First-principles data

Crystal	Space group	System	Method	Remark	Result	observed
Y2STe2	P-6m2	-	PBE	-	lattice constant a 4.479 Å; lattice constant c 9.837 Å; density 4.519 g/cm³; mean distance to the nearest neighbour 2.911 Å	-
GeBi2Te4	-	sheet, +6% biaxial strain in its plane	PBEsol	doubtful	work function 5.57 eV	-
ordered Cd$_{0.5}$Zn$_{0.5}$S$_{0.5}$Se$_{0.5}$	#25	+2.4% uniaxial strain along [010]	CHGNet 0.3.0 (machine-learned potential)	-	energy relative to the unstrained cell 1.627 meV/atom; uniaxial stress, positive in tension 0.756 GPa	-
ordered Mo$_{0.75}$W$_{0.25}$SSe	-	2D sheet	MS2	doubtful	ionization energy 5.35 eV	-
SrFeCO$_2$	#123	spins alternating (110) planes	HSE06	-	largest spin moment on one atom 3.194 μB	-
zinc-blende GaAs	#216	-	PBEsol	-	volume 22.7 Å³ per atom	volume 22.59 Å³/atom (diffraction)
ordered InP$_{0.125}$As$_{0.875}$	#121	+1.5% biaxial strain in the (110) plane	MACE-MPA-0 (machine-learned potential)	-	energy relative to the unstrained cell 3.921 meV/atom; mean in-plane stress, positive in tension 1.415 GPa	-
AgBiSbI	#160	-	PBE+D3(BJ)	doubtful	elastic constant C44 8.22 GPa; Poisson's ratio (Hill average) 0.361	-
Zr$_2$SiN$_4$	#9	-	PBE	-	density 5.213 g/cm³; mean distance to the nearest neighbour 1.889 Å; lattice constant a 6.850 Å; lattice constant b 10.55 Å; lattice constant c 5.796 Å; β of the conventional cell 125.8 °	-
PtNi$_3$Al$_4$	#146	+0.5% uniaxial strain along [0001]	PBEsol	-	density of states within about 0.2 eV of the Fermi level 0.258 states/eV per atom; energy relative to the unstrained cell 0.188 meV/atom; uniaxial stress, positive in tension 0.974 GPa	-
Ca$_2$MoFeSi$_2$	#115	-	SevenNet-0 (machine-learned potential)	without LO-TO splitting	highest zone-center phonon 366 cm⁻¹	-
Co$_6$Cd$_2$CN	#123	-	r2SCAN	-	density of states within about 0.2 eV of the Fermi level 0.545 states/eV per atom; spin polarisation near the Fermi level -51.61 %; largest spin moment on one atom 1.658 μB	-
ordered Mg$_{0.5}$Zn$_{0.5}$Se	#156	-0.8% biaxial strain in the (0001) plane	LDA (VWN)	-	computed band gap 1.48 eV	-
ordered Ga$_{0.5}$Al$_{0.5}$N	#156	-2% biaxial strain in the (0001) plane	PBE	-	energy relative to the unstrained cell 12.42 meV/atom; mean in-plane stress, positive in tension -9.173 GPa	-
Ag2NiSn	F-43m	-	PBE	doubtful: it includes the strain energy of another functional's geometry	formation energy 0.08 eV per atom	-
PtAgCuAl	#47	at 9 GPa	WC	-	computed band gap 0.00 eV	-
FeCoNi$_6$	#123	-	PBE	-	magnetic moment 1.06 μB per atom	-
ZrVN$_2$	#123	-	MACE-MPA-0 (machine-learned potential)	-	shear modulus (Hill average) 100.7 GPa; Young's modulus (Hill average) 263.7 GPa; elastic constant C11 364.8 GPa; elastic constant C12 171.2 GPa; elastic constant C13 144.4 GPa; elastic constant C33 421.4 GPa	-
LiMnRhO$_4$	#74	+2% uniaxial strain along [100]	PBEsol	-	volume 10.2 Å³ per atom	-
La5ScO9	P3m1	-	PBE	doubtful	hole mass (harmonic mean over directions) 5.821 m_e	-
ReMo2WS8	Imm2	+2.4% biaxial strain in the (010) plane, other dimensions held	rev-vdW-DF2	doubtful	density of states within about 0.4 eV of the Fermi level 0.259 states/eV per atom	-
Ta$_2$O$_5$	#59	+0.75% uniaxial strain along [010]	PBEsol	-	computed band gap 2.14 eV	unstrained Ta2O5 (Amm2): band gap 4.0 eV (powder, diffuse reflectance)
InS	#140	-	HSE06	-	computed band gap 0.70 eV	InS (β, orthorhombic, Pnnm): band gap 2.07 eV (indirect)
AlBN$_2$	#12	-	vdW-DF-cx	doubtful: it includes the strain energy of another functional's geometry	formation energy -1.02 eV per atom	-
Ag$_2$CuSb	#31	-	PET-OMAD-S (machine-learned potential)	-	volume 17.3 Å³ per atom	-
IrMoO$_5$	#38	+1.5% biaxial strain in the (001) plane	MACE-MPA-0 (machine-learned potential)	-	volume 13.9 Å³ per atom	-
β-WSi$_2$	-	-	PBE	-	shear modulus (Hill average) 147.5 GPa; Young's modulus (Hill average) 361.9 GPa; elastic constant C11 423.4 GPa; elastic constant C12 79.12 GPa; elastic constant C13 143.1 GPa; elastic constant C33 411.9 GPa	WSi2 (I4/mmm): shear modulus 204 GPa; WSi2 (tetragonal, I4/mmm): Young's modulus 438 GPa
Bi5Sb3Te12	Pm	-	PBE0@PBE	-	computed smallest direct gap 1.726 eV	-
Li$_2$Mn$_3$SbO$_8$	#12	-	PBE	-	formation energy -1.75 eV per atom	-
Sr$_4$ScNbSe$_8$	#12	at 6 GPa	PBE	-	longest distance from Nb to its first shell of neighbours 2.555 Å; change in volume -10.20 %	-
GeSb2Se4	I-4m2	at 1 GPa	PET-MAD-S 1.6 (machine-learned potential)	-	volume 25.8 Å³ per atom	-
GeSiO4	P-6m2	-	RPBE	-	computed band gap 4.48 eV	-